Calculations on a sheet of Mo2SSe2Te [Cm] (1 layer) with r2SCAN+rVV10 (remark: doubtful) yield an electron affinity χ of 3.6 eV.
With PBEsol, we obtain for trigonal Ti$_6$In$_2$N [P$\bar{3}$m1] a calculated electronic band gap of 0.0 eV.
Calculations on the (110) surface of Mo5Ag [C2/m] (7.7 Å film) with HISS yield an electron work function of 3.9 eV.
Calculations on Ca substituting for K in KLaO2 [P63/mmc] (1 in 8) with r2SCAN+D3(BJ)-ATM yield a substitutional energy of 0.5 eV.
With r2SCAN+SOC, we obtain for tetragonal Au$_2$AgZn [P4/mmm] a density of states within about 0.2 eV of the Fermi energy of 0.272 states/eV per atom and a mean Fermi velocity ⟨v$_F$⟩ of 10.07 10⁵ m/s.
Experiment gives Ba2CoB2O6 (C2/m) a = 11.978, b = 5.326, c = 10.322 Å (single crystal, 296 K, single-crystal X-ray diffraction, on the paper's own axes). With HSE06, we obtain for monoclinic Ba$_2$CoB$_2$O$_6$ [C2/m] (remark: not the ground state) an a of 9.475 Å, a b-axis lattice constant of 5.250 Å, a lattice parameter c of 6.329 Å, a crystal density of 5.372 g/cc, an avg. NN distance r$_{NN}$ of 1.689 Å and a cell angle beta (conventional cell) of 117.6 degrees.
With BEEF-vdW, we obtain for the (001) surface of MnAu8Cu2 [C2/m] (12.1 Å film) (remark: doubtful: it includes the strain energy of another functional's geometry) a surface formation energy of 1.0 J/m^2.
Calculations on Sc3NiC4 [Immm] with HSE06 yield a density of states within about 0.4 eV of the Fermi energy of 0.168 states/eV per atom.
With MS-B86bl, we obtain for orthorhombic Pd$_2$S$_3$ [Pmmn] (remark: doubtful: it includes the strain energy of another functional's geometry) a ΔE$_f$ of -0.2 eV per atom.
Calculations on a neutral scandium antisite on the platinum site (ScPt) (site 2 of 2) in tetragonal ScPt$_2$Zn [I$\bar{4}$m2] (36-atom simulation cell, with respect to the elemental phases) with HSE06 (remark: doubtful: it includes the strain energy of another functional's geometry) yield an E$_{form}$ of 0.9 eV.
Calculations on orthorhombic MgGeP$_2$ [Fdd2] with HSE06 yield a median optical transition energy of 5.389 eV.
Calculations on the (11$\bar{2}$0) surface of trigonal Cd$_3$HgS$_2$Te$_2$ [P3m1] (8.7 Å slab) with BEEF-vdW yield an IP of 5.7 eV.
Calculations on the (100) surface of GaAl4As3Sb2 [I-4m2] (4.2 Å film) with PBEsol yield a surface formation energy of 0.6 J/m^2.
Calculations on monoclinic MgZnSSe [Cm] with PBEsol yield a calculated maximum bandgap in the neighbourhood of the Fermi energy of 1.969 eV and a calculated occupied-unoccupied gap of 1.969 eV.
Calculations on LaYAgCu [F-43m] with PET-OMAD-S (machine-learned potential) yield a minimum optical phonon frequency ω$_{min}$ at the Γ point (imaginary modes negative) of 67.36 cm^-1.
Experiment gives V3Si (Pm-3n) a formation enthalpy of -150.62 kJ/mol, or -0.39028 eV/atom (298 K). With HSE06, we obtain for A15 V$_3$Si [Pm$\bar{3}$n] a ΔE$_f$ of -0.6 eV per atom.